Simulation summary

| Compound | Symmetry | Case | Theory | Result | experiment |
|---|---|---|---|---|---|
| hexagonal Hf5Si3N | P6_3/mcm | Zr_{Hf} center (8-fold site), 1 in every 20 substituted | PBE | lattice parameter a 7.827 angstrom; c-axis length 5.553 angstrom; average distance from the dopant site to its 8 nearest neighbors 2.767 angstrom; ΔV_atom/V_atom 0.194 % | - |
| tetragonal NbHf4C5 | I4/mmm | O_{C} center (next to 5 Hf and 1 Nb), 10% O doping | PBEsol | lattice parameter a 3.223 angstrom; c-axis length 22.89 angstrom; average distance from the dopant site to its 6 nearest neighbors 2.318 angstrom; ΔV_atom/V_atom -0.464 % | - |
| monoclinic SnSi2Ge3 | P2 | B_{Si} center (site 1 of 3), 1 in every 8 substituted | PBEsol | lattice parameter a 5.635 angstrom; lattice constant b 5.720 angstrom; c-axis length 8.927 angstrom; average distance from the dopant site to its 4 nearest neighbors 2.137 angstrom; ΔV_atom/V_atom -3.531 % | - |
| orthorhombic CsCNO | Pnma | - | PBEsol | lattice parameter a 7.789 angstrom; lattice constant b 6.436 angstrom; c-axis length 7.487 angstrom; ρ 3.096 g cm⁻³; average nearest-neighbor distance 1.678 angstrom; smallest interatomic separation 1.201 angstrom | - |
| monoclinic Al2Ga3As2Sb3 | Cm | - | r2SCAN | lattice parameter a 7.304 angstrom; lattice constant b 4.217 angstrom; c-axis length 17.41 angstrom | - |
| W | Pm-3n | - | PBEsol | lattice parameter a 5.032 angstrom; ρ 19.16 g cm⁻³; average nearest-neighbor distance 2.590 angstrom; smallest interatomic separation 2.516 angstrom | a = 5 Å (β-W), density 19.1 g/cm³ (β (A15, Cr3Si type), pycnometric) |
| orthorhombic RuB2 (ruthenium diboride) | Pmmn | - | r2SCAN | lattice parameter a 2.870 angstrom; lattice constant b 4.645 angstrom; c-axis length 4.040 angstrom | a = 2.866 Å (powder XRD, on the paper's own axes) |
| tetragonal In2Ca4N | I4_1/amd | - | PBEsol | lattice parameter a 4.855 angstrom; c-axis length 28.68 angstrom | a = 4.911, c = 29.077 Å (powder diffraction) |
| monoclinic In2GeSiO7 | Cm | - | PBEsol | lattice parameter a 6.600 angstrom; lattice constant b 8.770 angstrom; c-axis length 4.848 angstrom; β (conventional cell) 102.0 degrees | - |
| orthorhombic Sn2GeSiO8 | Cmm2 | - | PBEsol | lattice parameter a 6.407 angstrom; lattice constant b 6.422 angstrom; c-axis length 6.027 angstrom; ρ 6.241 g cm⁻³; average nearest-neighbor distance 1.874 angstrom; smallest interatomic separation 1.803 angstrom | - |
| MAX-phase Ti2CGe | - | - | PBE | lattice parameter a 3.089 angstrom; c-axis length 13.01 angstrom | a = 3.079, c = 12.93 Å (H-phase, X-ray diffraction) |
| ordered InSe0.5S0.5 | - | two-dimensional (2D) nanosheet | PBE | lattice parameter a 3.988 angstrom; average nearest-neighbor distance 2.611 angstrom; vertical distance between the top and bottom atoms 5.274 angstrom; average distance from S to its 3 nearest neighbors 2.567 angstrom | - |
| Sn3Ge5 | R3m | - | PBEsol | lattice parameter a 4.249 angstrom; c-axis length 41.74 angstrom | - |
| tetragonal RuHfSr2O6 | I4/m | F_{O} center (6-fold site), 4.17% F doping | LDA | lattice parameter a 5.565 angstrom; c-axis length 8.005 angstrom; average distance from the dopant site to its 2 nearest neighbors 2.091 angstrom; ΔV_atom/V_atom 0.555 % | - |
| GaS (gallium(II) sulfide) | - | Cd_{Ga} center in a sheet, 1 in every 18 substituted | PBEsol | lattice parameter a 3.619 angstrom; vertical distance between the top and bottom atoms 4.670 angstrom; average distance from the dopant site to its 4 nearest neighbors 2.516 angstrom; per-atom area change ΔA/A0 1.732 % | - |
| orthorhombic TiSi (titanium monosilicide) | Cmmm | Bi_{Si} center, 1 in every 16 substituted | r2SCAN | lattice parameter a 3.633 angstrom; lattice constant b 4.377 angstrom; c-axis length 3.791 angstrom; average distance from the dopant site to its 12 nearest neighbors 2.932 angstrom; ΔV_atom/V_atom 4.464 % | - |
| trigonal GaIn2Te3 | P-3m1 | Ge_{Ga} center, 1 in every 4 substituted | PBE | lattice parameter a 4.379 angstrom; c-axis length 10.66 angstrom; average distance from the dopant site to its 6 nearest neighbors 3.019 angstrom; ΔV_atom/V_atom -0.113 % | - |
| AlGa2P3 | - | (010) surface slab, roughly 12 Å in thickness, corresponding to a {110} face of the cubic parent | PBE | lattice parameter a 3.896 angstrom; lattice constant b 5.505 angstrom; average nearest-neighbor distance 2.360 angstrom; vertical distance between the top and bottom atoms 10.11 angstrom | - |
| cotunnite-type barium hydride | - | - | r2SCAN | lattice parameter a 6.792 angstrom; lattice constant b 4.147 angstrom; c-axis length 7.852 angstrom | a = 6.792, b = 4.168, c = 7.858 Å (diffraction, on the paper's own axes) |
| zinc-blende indium(III) antimonide | F-43m | Sn_{In} center, 1 in every 16 substituted | PBE | lattice parameter a 6.656 angstrom; average distance from the dopant site to its 4 nearest neighbors 2.901 angstrom; ΔV_atom/V_atom 0.733 % | - |
| monoclinic NbTa2HfC4 | P2/m | - | PBEsol | lattice parameter a 5.488 angstrom; lattice constant b 3.166 angstrom; c-axis length 5.490 angstrom | - |
| B1 zirconium mononitride | - | - | PBEsol | lattice parameter a 4.552 angstrom | a = 4.585 Å (fcc metal lattice, 298 K) |
| orthorhombic Al2NiCo | Pmma | - | PBEsol | lattice parameter a 4.046 angstrom; lattice constant b 2.806 angstrom; c-axis length 8.109 angstrom | - |
| A15 V3Ge | Pm-3n | - | PBEsol | lattice parameter a 4.703 angstrom | a = 4.769 Å (beta-W type (A15), X-ray diffraction) |
| rhombohedral NiO (nickel(II) oxide) | R-3m | Cl_{O} center, 1 in every 14 substituted | PBEsol | lattice parameter a 2.961 angstrom; c-axis length 7.170 angstrom; average distance from the dopant site to its 6 nearest neighbors 2.239 angstrom; ΔV_atom/V_atom 3.837 % | - |
| monoclinic Bi2Sb2Se3Te3 | Cm | - | r²SCAN+D3(BJ) | lattice parameter a 7.293 angstrom; lattice constant b 4.210 angstrom; c-axis length 20.25 angstrom | - |
| Zn4Se3Te | Amm2 | - | PBEsol | lattice parameter a 4.070 angstrom; lattice constant b 8.135 angstrom; c-axis length 11.49 angstrom; ρ 5.467 g cm⁻³; average nearest-neighbor distance 2.464 angstrom; average distance from Se to its 4 nearest neighbors 2.464 angstrom | - |
| orthorhombic Al2GaN3 | Cmc2_1 | C_{N} center (next to 2 Al and 2 Ga), 1 in every 18 substituted | PBEsol | lattice parameter a 9.394 angstrom; lattice constant b 5.446 angstrom; c-axis length 5.094 angstrom; average distance from the dopant site to its 4 nearest neighbors 1.962 angstrom; ΔV_atom/V_atom 0.928 % | - |
| hcp elemental silver | P6_3/mmc | - | PBEsol | lattice parameter a 2.869 angstrom; c-axis length 4.685 angstrom; ρ 10.73 g cm⁻³; average nearest-neighbor distance 2.869 angstrom; smallest interatomic separation 2.869 angstrom | a = 2.93, c = 4.79 Å (diffraction); Ag (Fm-3m): density 10.5 g/cm³ (bulk) |
| trigonal NiCdO2 | P3m1 | - | LDA | lattice parameter a 3.254 angstrom; c-axis length 5.522 angstrom; ρ 6.659 g cm⁻³; average nearest-neighbor distance 1.950 angstrom; smallest interatomic separation 1.866 angstrom | - |
| AgScGe | - | (10-10) surface slab, with a thickness of about 8 Å, orientation given in the ordered crystal's own axes | PBEsol | lattice parameter a 3.995 angstrom; lattice constant b 6.811 angstrom; average nearest-neighbor distance 2.658 angstrom; vertical distance between the top and bottom atoms 6.198 angstrom | - |
| monoclinic SnZrS2Se2 | Pm | - | PBE+D3(BJ) | lattice parameter a 5.907 angstrom; lattice constant b 3.710 angstrom; c-axis length 6.541 angstrom; ρ 5.008 g cm⁻³; average nearest-neighbor distance 2.590 angstrom; β (conventional cell) 92.14 degrees | - |